Computed values

Calculations on ZnCu$_3$ (space group I4/mmm) with DFT-PBEsol yield an intrinsic resistivity at 300 K of 2.7 μΩ-cm.
With DFT-r2SCAN, we obtain for Co$_2$ScBSi (space group I4mm) an intrinsic resistivity at 300 K of 10.2 μΩ-cm.
Calculations on Al$_2$Ti$_6$As (space group P-62m) with DFT-PBEsol yield an intrinsic resistivity at 300 K of 40.0 μΩ-cm.
Calculations on ZnBa$_2$Si (space group R3m) (constrained to the Ba$_2$AuSi lattice) with DFT-r2SCAN (remark: doubtful) yield an intrinsic resistivity at 300 K of 115.1 μΩ-cm.
With DFT-r2SCAN, we obtain for AlPd$_2$Ba (space group P6$_3$/mmc) an intrinsic resistivity at 300 K of 22.0 μΩ-cm.
With DFT-r2SCAN, we obtain for AuMoZrHf (space group F-43m) an intrinsic resistivity at 300 K of 20.3 μΩ-cm.
Calculations on ordered Mg$_{0.5}$Zn$_{0.5}$Sr (space group P4/mmm) with DFT-r2SCAN yield an intrinsic resistivity at 300 K of 28.9 μΩ-cm.
With DFT-r2SCAN, we obtain for AgMgSrSi$_2$ (space group I-4m2) an intrinsic resistivity at 300 K of 10.6 μΩ-cm.
With DFT-PBEsol, we obtain for PtZnAs (space group F-43m) (constrained to the MgPtAs lattice) an intrinsic resistivity at 300 K of 32.7 μΩ-cm.
Calculations on GaPtSr (space group P-6m2) with DFT-r2SCAN yield an intrinsic resistivity at 300 K of 23.8 μΩ-cm.
Calculations on ZnV$_5$ (space group Cmmm) with DFT-r2SCAN yield an intrinsic resistivity at 300 K of 45.3 μΩ-cm.
Calculations on ZrLuPSe (space group R3m) with DFT-PBEsol yield an intrinsic resistivity at 300 K of 45.4 μΩ-cm.
Calculations on Al$_2$Ni (space group P-62m) with DFT-PBEsol yield an intrinsic resistivity at 300 K of 18.3 μΩ-cm.
Calculations on AlZn$_3$Sc$_4$ (space group R-3m) with DFT-r2SCAN yield an intrinsic resistivity at 300 K of 26.7 μΩ-cm.
With DFT-PBEsol, we obtain for Hf3TiC4 (space group Pmmm) an intrinsic resistivity at 300 K of 16.2 μΩ-cm.
Calculations on In$_3$AuNi$_2$ (space group Cmmm) with DFT-PBEsol yield an intrinsic resistivity at 300 K of 11.7 μΩ-cm.
Calculations on Ta$_3$B$_2$S (space group P6$_3$/mmc) with DFT-PBEsol yield an intrinsic resistivity at 300 K of 23.0 μΩ-cm.
With DFT-PBEsol, we obtain for Zr6C3N2 (space group C2/m) an intrinsic resistivity at 300 K of 20.3 μΩ-cm.
With DFT-r2SCAN, we obtain for Ti$_2$CGe MAX phase ((10-10) in-plane biaxial strain of +0.5%) an intrinsic resistivity at 300 K of 19.1 μΩ-cm. As measured, unstrained Ti2CGe (211 MAX phase, P63/mmc) has a resistivity of 30 μΩ cm (300 K).
Calculations on GaCu$_4$Sc (space group Cmmm) (constrained to the YCu$_4$Ga lattice) with DFT-r2SCAN yield an intrinsic resistivity at 300 K of 17.2 μΩ-cm.
With DFT-PBEsol, we obtain for kotulskite (palladium monotelluride) ((10-10)-plane biaxial strain: +2.4%, cell clamped out of plane) an intrinsic resistivity at 300 K of 28.1 μΩ-cm. Experimentally, unstrained PdTe (NiAs-type hexagonal, P63/mmc) has a resistivity of 61.7 μΩ cm (single crystal, 300 K, four-probe resistivity).
Calculations on AuTi$_4$AsN$_2$ (space group P-6m2) with DFT-PBEsol yield an intrinsic resistivity at 300 K of 38.7 μΩ-cm.
Calculations on La$_2$MgN$_2$ (space group I4/mmm) with DFT-PBEsol yield an intrinsic resistivity at 300 K of 51.8 μΩ-cm.
With DFT-r2SCAN, we obtain for trigonal barium disilicide (at 4 gigapascals) an intrinsic resistivity at 300 K of 25.7 μΩ-cm.
With DFT-PBEsol, we obtain for Zn$_3$CaGe (space group P4mm) an intrinsic resistivity at 300 K of 15.1 μΩ-cm.
Calculations on PtNbTa (space group Fmmm) (constrained to the TaNbCo lattice) with DFT-r2SCAN yield an intrinsic resistivity at 300 K of 47.4 μΩ-cm.
Calculations on ScMgB$_4$ (space group Pmma) ((2,2) superlattice) with DFT-r2SCAN yield an intrinsic resistivity at 300 K of 11.4 μΩ-cm.
With DFT-r2SCAN, we obtain for AlMo$_2$TaB$_8$ (space group P6/mmm) an intrinsic resistivity at 300 K of 29.3 μΩ-cm.
With DFT-PBEsol, we obtain for ZnAuNb$_4$C$_2$ (space group P-6m2) (constrained to the Nb$_4$AuAlC$_2$ lattice) an intrinsic resistivity at 300 K of 36.5 μΩ-cm.
Calculations on Lu$_3$As$_2$S (space group P-3m1) (constrained to the Sc$_3$As$_2$S lattice) with DFT-r2SCAN yield an intrinsic resistivity at 300 K of 14.6 μΩ-cm.
Calculations on Ga$_3$Cu$_2$Ca (space group P6/mmm) with DFT-PBEsol yield an intrinsic resistivity at 300 K of 10.7 μΩ-cm.
Calculations on CoRu$_2$Ta (space group P4/mmm) with DFT-PBEsol yield an intrinsic resistivity at 300 K of 12.2 μΩ-cm.